When Ag2CdGeSe4 (space group P1) is calculated with PBE+D3(BJ), the energy relative to the I-4 ordering is 9.683 meV atom⁻¹.

We ran GGA-PBEsol on TiMoCo4 (space group Pmma) and found that its cell volume per atom is 11.7 Å³/atom.

We ran optB88-vdW on SrVP2 (space group I4/mmm) and found that its theoretical Eg is 0.00 eV.

When CoAgAl2 (space group P4/mmm) (constrained to the CoCuAl2 lattice) is calculated with GGA-PBEsol, the DOS within ~0.2 eV of EF is 0.414 states/eV per atom, the mean carrier speed at the Fermi energy is 5.498 10⁵ m/s, the near-EF spin polarization is -16.67 % and the maximum site-projected spin moment is 0.416 μ_B.

When Ni3Al4 (space group R-3m) (+6.75% shear strain between [0001] and [1-100]) is calculated with GGA-PBE, the DOS within ~0.2 eV of EF is 0.564 states/eV per atom.

We ran r²SCAN on B31 nickel monosilicide ((001) in-plane biaxial strain of -1.5%) and found that its unit cell dimension a is 5.065 Å, its lattice parameter b is 3.260 Å, its cell length c is 5.666 Å, its density ρ is 6.160 g/cm^3, its average nearest-neighbor distance is 2.254 Å and its minimum distance from Ni to its nearest neighbors is 2.254 Å. Measurements on NiSi (Pnma) find a = 5.15, b = 3.35, c = 5.6 Å (powder, X-ray diffraction, on the paper's own axes). Measurements on unstrained NiSi (Pnma) find a density of 5.99 g/cm³.

We ran GGA-PBEsol on Cs3Cl2Br (space group Immm) and found that its compression modulus is 14 GPa.

When Ni3Zn3Ge2 (space group Pmm2) (applied [001]–[010] shear of +2.25%) is calculated with vdW-DF-C09, the DOS within ~0.2 eV of EF is 0.402 states/eV per atom, the strain-induced change in total energy is 1.101 meV atom⁻¹ and the tangential stress is 1.120 GPa.

We ran r²SCAN on CdMnTi2O6 (space group R3) (remark: doubtful) and found that its hole conductivity effective mass (directional harmonic mean) is 4.118 m_0.

When ordered In1.5Ga0.5O3 (space group R32) is calculated with PBE+D3(BJ) (remark: doubtful: it includes the strain energy of another functional's geometry), the energy relative to the R3 ordering is 1.106 meV atom⁻¹.

We ran r2SCAN+rVV10 on ordered In0.5Ga0.5N (space group P3m1) and found that its heat of formation is -0.35 eV per atom.

We ran r²SCAN on GeSi7 (space group P-43m) and found that its GH is 67.77 GPa, its Hill-averaged Young's modulus is 164.1 GPa, its elastic stiffness constant C11 is 163.6 GPa, its elastic stiffness constant C12 is 59.80 GPa and its elastic stiffness constant C44 is 81.00 GPa.

We ran GGA-PBEsol on AuCo4Al5 (space group Cm) and found that its DOS within ~0.2 eV of EF is 0.798 states/eV per atom, its near-EF spin polarization is -23.73 % and its maximum site-projected spin moment is 0.568 μ_B.

When Pd2PSb2I (space group P2_1) is calculated with LAK, the DOS within ~0.4 eV of EF is 0.361 states/eV per atom.

When Zr8C3N5 (space group Cm) is calculated with GGA-PBEsol, the cell volume per atom is 12.2 Å³/atom.

We ran GGA-PBE on Mo3ReS8 (space group Imm2) and found that its DOS within ~0.4 eV of EF is 0.241 states/eV per atom.

We ran MACE-MPA-0 (machine-learned potential) on Sr2NbSnO6 (space group P4/mmm) and found that its elastic stiffness constant C44 is 59.08 GPa.

When ordered AlSe0.5S0.5 (space group P-3m1) is calculated with PBE+D3(BJ), the heat of formation is -0.78 eV per atom.

We ran GGA-PBE on NiNbO4 (space group Immm) (constrained to the FeNbO4 lattice) and found that its theoretical Eg is 0.00 eV.

We ran RPBE on CaF2-type nickel disilicide and found that its cell volume per atom is 13.7 Å³/atom. As measured, it has a volume of 13.17 Å³/atom (diffraction).

We ran GGA-PBEsol on tungsten phosphide (space group P-6m2) and found that its heat of formation is -0.48 eV per atom.

When CuReS2Se2 (space group P3m1) is calculated with rev-vdW-DF2, the DOS within ~0.2 eV of EF is 0.851 states/eV per atom.

When TiSi3O8 (space group P3) is calculated with TPSS (remark: doubtful: it includes the strain energy of another functional's geometry), the heat of formation is -2.90 eV per atom.

When inverse trirutile Cr2WO6 (space group P42/mnm) (no spin) is calculated with r²SCAN, the DOS within ~0.4 eV of EF is 0.689 states/eV per atom.